First-principles data

Compound	Space group	Case	Functional	Computed band gap [eV]	experimental value
Ge2Si	P3m1	-	DFT-HSE06	1.08	-
vacancy-ordered double perovskite Cs2TeCl6	-	-2.4% uniaxial strain along [110]	DFT-HSE06	3.55	unstrained Cs2TeCl6 (Fm-3m): optical gap = 2.51 eV (powder, optical absorption edge)
CoNi2Cu3Sn2	Pm, no. 6	-3% uniaxial strain along [100]	PW91	0.00	-
RhPtGa2	P4/mmm, no. 123	-	DFT-PBEsol	0.00	-
SrNb2C2	P2/m, no. 10	+2% biaxial strain in the (010) plane	BLYP	0.00	-
ordered Cs0.5K1.5Se3	Cm, no. 8	-	HSE06@PBE	1.44	-
PrNi2B2C	I4/mmm, no. 139	+1.2% biaxial strain in the (110) plane	DFT-PBEsol	0.00	unstrained PrNi2B2C (I4/mmm): band gap = 0 eV (metallic, no gap)
alpha-cristobalite SiO2	-	+2% biaxial strain in the (100) plane, other dimensions held	HSE06@PBE	7.35	unstrained SiO2 (amorphous, fused silica): band gap = 9.0 eV (298 K)